First-principles data

LDA gives monoclinic V2Ti3Zr3C4N4 (P2/m) (remark: doubtful: it includes the strain energy of another functional's geometry) a formation energy of -1.4 eV per atom.
PBE gives trigonal YLa3O6 (11-20) (P3m1) (7.7-Å-thick slab) a calculated smallest direct gap of 2.867 eV.
r2SCAN+D3(BJ) gives a two-dimensional crystal of monoclinic Sn2HfS5Se (Cm) (2 layers thick) (remark: doubtful) an electron affinity of 5.6 eV.
PBEsol gives tetragonal GeSiN2 (I-42d) (remark: doubtful: it includes the strain energy of another functional's geometry) a formation energy of -0.3 eV per atom.
PET-OMat-S (machine-learned potential) predicts that monoclinic Ge4Si (100) (C2/m) (11.6 Å film with H-terminated surfaces) has a surface energy relative to the bulk and H2 molecules of 0.307 J/m².
SCAN gives the (010) surface of Cd3S2Se (Imm2) (12.6 Å film) (remark: doubtful: it includes the strain energy of another functional's geometry) a surface energy of 0.5 J/m².
PBE predicts that hexagonal Au5Sr (P6/mmm) has a formation energy of -0.5 eV per atom.
PBEsol gives Pt2Mo-type Ni2V (001) (Immm) (7.5-Å-thick slab) a surface energy of 3.0 J/m².
PBE+D3(BJ) gives a two-dimensional crystal of SnGeSb4Se8 (remark: doubtful) an ionization energy of 5.4 eV.
rev-vdW-DF2 predicts that a neutral W-on-Se antisite (site 7 of 7) in NbW3SSe7 (P3m1) (36-atom cell, from the pure elements) has a formation energy of 4.7 eV.
PBE predicts that zinc-blende SnGe (110) (4.4 Å film with H-terminated surfaces) has a surface energy relative to the bulk and H2 molecules of 0.397 J/m².
MACE-MPA-0 (machine-learned potential) gives orthorhombic Pb2RbCsCl3IBr2 (Pmm2) a highest zone-centre vibration of the computed cell of 231.5 cm⁻¹.
PBE gives CsRbKCrF6 (F-43m) a largest spin moment on one atom of 3.006 μB.
MACE-MPA-0 (machine-learned potential) predicts that rhombohedral Sc2ZnO4 (R3m) has a volume of 12 Å³ per atom.
PBE gives SrRuO3 (I4/mcm) a density of states within about 0.4 eV of the Fermi level of 0.504 states/eV per atom, a spin polarisation near the Fermi level of -27.97 % and a largest spin moment on one atom of 1.315 μB. Measurements on SrRuO3 (Pnma) find an ordered moment of 1.4 μB (for Ru, at a low temperature, by neutron diffraction, on a powder).
rVV10 predicts that a two-dimensional crystal of monoclinic MoWTe4 (Cm) (4 layers thick) (remark: doubtful) has an ionization energy of 4.9 eV.
LDA predicts that B2 AuY (110) (Pm-3m) (12.7-Å-thick slab) (remark: doubtful: it includes the strain energy of another functional's geometry) has a surface energy of 1.2 J/m².
PET-MAD-S 1.6 (machine-learned potential) predicts that rhombohedral PtTe (10-11) (R-3m) (6.8-Å-thick slab) has a surface energy of 0.6 J/m².
PBEsol gives orthorhombic ZrHfCN (100) (Pmn2_1) (9.7-Å-thick slab) a density of states within about 0.2 eV of the Fermi level of 0.460 states/eV per atom.
HSE06@PBE gives tetragonal AlPS4 (I-4) a calculated widest gap near the Fermi level of 3.513 eV and a calculated gap between filled and empty levels of 3.513 eV.
PBE gives monoclinic Pb2TaScGe2 (C2) a density of states within about 0.4 eV of the Fermi level of 0.479 states/eV per atom.
MACE-MPA-0 (machine-learned potential) gives a neutral missing oxygen atom (V_O) in rhombohedral Li2O (R-3m) (in-plane strain: +1.6% biaxial, plane: (111), cell size: 24 atoms, μ_O at the O-rich limit) a formation energy of 7.2 eV.
PBE gives rhombohedral AgAu (11-20) (R-3m) (5.8-Å-thick slab) a work function of 4.5 eV.
LAK predicts that β-AlGaO3 (100) (C2/m) (5.9-Å-thick slab) (remark: doubtful: it includes the strain energy of another functional's geometry) has a surface energy of 0.8 J/m².
HSE06@PBE predicts that the (110) surface of diamond cubic Si (Fd-3m) (11.5 Å film, hydrogen-capped) has an electron affinity of 3.4 eV.
PW91 gives a (10-10) surface slab of MoTiN2 (approximately 7 Å thick) a density of states within about 0.2 eV of the Fermi level of 0.584 states/eV per atom.
PBEsol gives the (001) surface of AgCu (C2/m) (17.2 Å film) a work function of 4.5 eV.
r2SCAN+D3(BJ) gives a two-dimensional crystal of rhombohedral GaInSSe (R3m) (2 layers thick) (remark: doubtful) an ionization energy of 5.8 eV.
revPBE+D3(BJ) predicts that silicon-site antimony (Sb_Si) (site 1 of 2) in 4H-SiC (1 of 16 replaced) (remark: doubtful: it includes the strain energy of another functional's geometry) has a substitution energy of 4.9 eV.
LDA predicts that trigonal NbTa2C3 (10-10) (P-3m1) (10.9-Å-thick slab) has a calculated band gap of 0.0 eV.
PBEsol gives monoclinic Ba2SiGeO6 (P2_1) a density of 4.796 g/cm³, a mean distance to the nearest neighbour of 1.861 Å, a lattice constant a of 4.573 Å, a lattice constant b of 12.65 Å, a lattice constant c of 5.643 Å and a β of the conventional cell of 90.17 °.
HSE06@PBE gives a two-dimensional crystal of trigonal In2SeS (P-3m1) (3 layers thick) (remark: doubtful) an electron affinity of 4.7 eV.